FeB2O4 (C2/c)
functional: r2SCAN+rVV10
remark: not the ground state
maximum spin magnetic moment on a single atom: 3.616 Bohr magnetons

VMo$_{2}$TaS$_{8}$ (P3m1)
functional: r2SCAN+D3(BJ)
maximum spin magnetic moment on a single atom: 0.986 Bohr magnetons

boron nitride (F-43m), $\mathrm{Pt_{B}}$ defect, substitution level 1/27
functional: DFT-r2SCAN
remark: doubtful: differences from other cells or methods may come from unequal k-meshes, smearings or other settings
maximum spin magnetic moment on a single atom: 0.900 Bohr magnetons

Rb3NiO2, (100) film, about 9 Å thick, with Na for the outermost Rb
functional: DFT-HSE06
maximum spin magnetic moment on a single atom: 0.981 Bohr magnetons

calcium ruthenium trioxide (R-3c), (11-20) slab, film thickness 11.0 Å
functional: HSE12
maximum spin magnetic moment on a single atom: 1.302 Bohr magnetons

LiNbO3-type ZnTiO3 (R3c), Mo substituting for Zn, 1 in 8
functional: DFT-r2SCAN
remark: doubtful: differences from other cells or methods may come from unequal k-meshes, smearings or other settings
maximum spin magnetic moment on a single atom: 1.445 Bohr magnetons

BaCuO6I (P312)
functional: DFT-r2SCAN
maximum spin magnetic moment on a single atom: 1.008 Bohr magnetons

RbVP2S7 (C2)
functional: r2SCAN+D3(BJ)-ATM
maximum spin magnetic moment on a single atom: 1.800 Bohr magnetons

CaCuPtO4 (Imma)
functional: SOGGA11
maximum spin magnetic moment on a single atom: 0.574 Bohr magnetons

La$_{3}$Mn$_{2}$N$_{5}$ (Immm), (010) slab, film thickness 5.6 Å
functional: HSE12s
remark: not the ground state
maximum spin magnetic moment on a single atom: 3.304 Bohr magnetons

UAu$_{2}$Al$_{2}$ (Cmme), (110) slab, film thickness 8.5 Å
functional: DFT-PBEsol
remark: not the ground state; doubtful: differences from other cells or methods may come from unequal k-meshes, smearings or other settings
maximum spin magnetic moment on a single atom: 2.463 Bohr magnetons

Rb$_{2}$NaMnO$_{4}$ (P2$_{1}$/m)
functional: BEEF-vdW
maximum spin magnetic moment on a single atom: 1.579 Bohr magnetons

Ag$_{2}$Cu$_{3}$F$_{8}$ (C2/m), (110) slab, film thickness 10.2 Å
functional: HSE12s
maximum spin magnetic moment on a single atom: 0.880 Bohr magnetons

La$_{2}$WO$_{6}$ (P2$_{1}$/c), $\mathrm{Cl_{O}}$ defect (site 2 of 3), 4.17% Cl doping
functional: DFT-PBEsol
remark: doubtful: differences from other cells or methods may come from unequal k-meshes, smearings or other settings
maximum spin magnetic moment on a single atom: 0.216 Bohr magnetons

LiSr$_{2}$RuO$_{6}$ (I4/m), (100) slab, film thickness 5.4 Å
functional: DFT-r2SCAN
maximum spin magnetic moment on a single atom: 0.942 Bohr magnetons

NiAl2O4 (Imma)
functional: SCAN+rVV10
maximum spin magnetic moment on a single atom: 1.655 Bohr magnetons

c-silicon, $\mathrm{Cd_{Si}}$ defect, substitution level 1/54
functional: DSH
maximum spin magnetic moment on a single atom: 0.157 Bohr magnetons

V$_{2}$Pt$_{3}$Se$_{5}$Te$_{5}$ (Cm)
functional: HISS
maximum spin magnetic moment on a single atom: 1.835 Bohr magnetons

K2MnCl4Br2 (I4/mmm), (101) surface, 22.6 Å film
functional: DFT-PBEsol
maximum spin magnetic moment on a single atom: 2.825 Bohr magnetons

copper(II) tantalate (P-1), (001) slab, film thickness 5.9 Å
functional: r2SCAN+D3(BJ)-ATM
remark: not the ground state
maximum spin magnetic moment on a single atom: 0.709 Bohr magnetons

SrVZnF$_{6}$ (P312), (11-20) slab, film thickness 8.1 Å
functional: DFT-PBEsol
maximum spin magnetic moment on a single atom: 2.353 Bohr magnetons

Ni2PtF8 (C2/m), (001) surface, 12.5 Å film
functional: r2SCAN+rVV10
remark: not the ground state
maximum spin magnetic moment on a single atom: 1.742 Bohr magnetons

NaMnCl3 (R-3), (10-11) surface, 10.8 Å film
functional: DFT-PBEsol
remark: doubtful: the result may have an error that comes from the set-up or the analysis
maximum spin magnetic moment on a single atom: 4.421 Bohr magnetons

hexagonal gadolinium oxysulfide
functional: DFT-PBEsol
maximum spin magnetic moment on a single atom: 6.853 Bohr magnetons
observed: ordered moment 6.78 μB (powder, for Gd, 1.8 K, magnetisation plateau above 12 T)